Computed values

formula & space group & case & theory & remark & result & lab value \\
\hline
Cd2SbAs & P21/c & temperature: 600, carriers: holes, doping: 19 & r2SCAN & - & ratio of the best axis's peak power factor with holes at 600 K by AMSET to the worst axis's at that doping 3.2; peak figure of merit with holes at 600 K for an assumed lattice 0.59; holes' deformation potential 1.5 eV; electronic permittivity, as AMSET was given it 19.6 & - \\
LiRu7N & Imm2 & - & r2SCAN & - & bulk modulus 249 GPa & - \\
YHS & P-6m2 & - & r2SCAN & - & bulk modulus 97 GPa & - \\
Tl2Ba2Mg11Sb2F34 & P-1 & - & r2SCAN & - & volume 13.2 Å³/atom & - \\
Th2Zn17 & R-3m & - & r2SCAN & - & shear modulus 66 GPa; Young's modulus 164 GPa & - \\
Bi8TiF6(20-1) & C2/m & - & r2SCAN & - & surface energy 0.12 J/m2 & - \\
Ba3TeO6 & Cc & - & r2SCAN & - & bulk modulus 94 GPa & - \\
tetragonal TlInTe2 & I4/mcm & - & r²SCAN+rVV10 & - & density 7.23 g/cm³; cohesive energy 2.96 eV/atom & - \\
Ga2SnTe & I-42d & - & r²SCAN+rVV10 & - & formation energy -0.17 eV/atom & - \\
AlRhO3 & C2/m & - & DD-RSH-CAM with spin-orbit coupling & - & calculated band gap 4.78 eV & - \\
LaLu3Pd2 & P4/mmm & - & r2SCAN & - & bulk modulus 59 GPa & - \\
W2N & P63/mmc & - & Eliashberg theory (on r²SCAN's linear response, with PBEsol's spin-orbit correction) & - & Sommerfeld coefficient γ in r2SCAN, with any correction for spin-orbit coupling 4.74 mJ/(mol K²); superconducting temperature by anisotropic Eliashberg theory 1.6 K; electron-phonon coupling λ 0.49; superconducting temperature by isotropic Eliashberg theory in r2SCAN, with any correction for spin-orbit coupling 1.4 K; spread of the superconducting gap over the Fermi surface 59 %; London penetration depth without defects in r2SCAN, with any correction for spin-orbit coupling 50 nm & - \\
senarmontite (Sb2O3) & - & - & HSE06 & - & least vertical distance from the electrons' band to the next, near its edge, in HSE06, up to 5 eV 0.00 eV & - \\
Be4Si11H21 & P-1 & - & r2SCAN & - & density 1.03 g/cm³; energy above competing phases 36 meV/atom; cohesive energy 3.21 eV/atom & - \\
KFeS2(100) & P21/c & - & r2SCAN & - & ionization potential 4.46 eV & - \\
K2CdSnTeSeS2 & Cc & - & r²SCANh & - & calculated least direct gap 1.26 eV; calculated band gap with spin-orbit coupling 1.24 eV; density 3.76 g/cm³; energy above competing phases 35 meV/atom & - \\
GeSbTe3 & P-31m & - & HSE06 & - & volume 34.9 Å³/atom & - \\
Y3SiSe2 & Immm & - & PBEsol & - & phonon-limited resistivity at 300 K along the best direction 16.92 μΩ cm; ratio of the highest to the lowest resistivity by direction 1.26; phonon-limited resistivity at 77 K by Ziman's formula 2.76 μΩ cm; rise of the phonon-limited resistivity with temperature at 300 K 0.371 % per K; Drude lifetime of the electrons at 300 K 15.5 fs; plasma energy in PBEsol 4.03 eV & - \\
Y3InN2 & P63/mmc & - & r2SCAN & - & spread of the superconducting gap over the Fermi surface in r2SCAN, with any correction for spin-orbit coupling 239 %; London penetration depth without defects in r2SCAN, with any correction for spin-orbit coupling 64 nm; coherence length without defects in r2SCAN, with any correction for spin-orbit coupling 387 nm; product of λ and the phonons' mean square energy in r2SCAN, with any correction for spin-orbit coupling 249 meV²; logarithmic mean energy of the phonons that couple in r2SCAN, with any correction for spin-orbit coupling 10.1 meV; depairing current density without defects 6 MA/cm² & - \\
h-HfRuP & - & - & PBEsol & - & volume 14.7 Å³/atom & - \\
AgScV2Te4 & P2/m & - & r2SCAN & - & free path beyond which half of the heat is carried at 300 K by the Boltzmann equation in r2SCAN 3.7 nm; share of the heat-carrying phonons' scattering that is by four-phonon collisions at 300 K by the Boltzmann equation in r2SCAN 24.0 % & - \\
Cu2In6O5Br5 & Pmmn & - & r2SCAN & - & density 5.53 g/cm³; energy above competing phases 58 meV/atom; cohesive energy 3.58 eV/atom; states at Fermi level 0.07 per eV per atom & - \\
TiO2-OI & Pbca & - & HSE06+D3 & - & calculated least direct gap 3.72 eV; density 4.76 g/cm³; energy above competing phases 38 meV/atom & band gap = 3.26 eV (brookite), density = 4.17 g/cm³ (brookite, given as relative density) \\
γ-Y2Si2O7 & P21/c & temperature: 300 & r2SCAN & - & lattice thermal conductivity along c at 300 K by the Boltzmann equation in r2SCAN 5.87 W/(m K) & Y2Si2O7 (C2/m): thermal conductivity = 6.3 W/(m K) (polycrystal, 295 K, steady-state thermoreflectance) \\
Ca3PbSe4 & I4/mmm & - & r²SCAN+rVV10 & - & magnetic moment 0.00 μB/atom & - \\
MoAs2Te2 & P3m1 & - & r²SCAN+rVV10 & - & magnetic moment 0.00 μB/atom & - \\
CuTiO3 & P-1 & - & r2SCAN & - & bulk modulus 130 GPa & - \\
Pt5Al2O4 & R-3m & - & r2SCAN & - & magnetic moment 0.00 μB/atom & - \\
DyNiAl2 & Cmcm & - & r²SCAN+rVV10, from the Fermi surface & - & mean plasma frequency 3.95 eV & - \\
TiOSe & I4/m & temperature: 300 & r²SCAN+rVV10 & without scattering by electrons; metallic, and in good metals electrons carry most of the heat; the lattice part leaves out scattering by electrons, so may be too high & lattice thermal conductivity in its best direction at 300 K by the Boltzmann equation in r2SCAN 5.07 W/(m K); mean lattice thermal conductivity with one isotope of each element at 300 K by the Boltzmann equation in r2SCAN 3.07 W/(m K); lattice thermal conductivity along a at 300 K by the Boltzmann equation in r2SCAN 2.04 W/(m K); lattice thermal conductivity along b at 300 K by the Boltzmann equation in r2SCAN 2.04 W/(m K); lattice thermal conductivity along c at 300 K by the Boltzmann equation in r2SCAN 5.07 W/(m K) & - \\
LaAlN2 & P212121 & - & r2SCAN & - & volume 14.7 Å³/atom & - \\
In2Ta4O11(11-20) & R-3c & - & r2SCAN & - & surface energy 0.79 J/m2 & - \\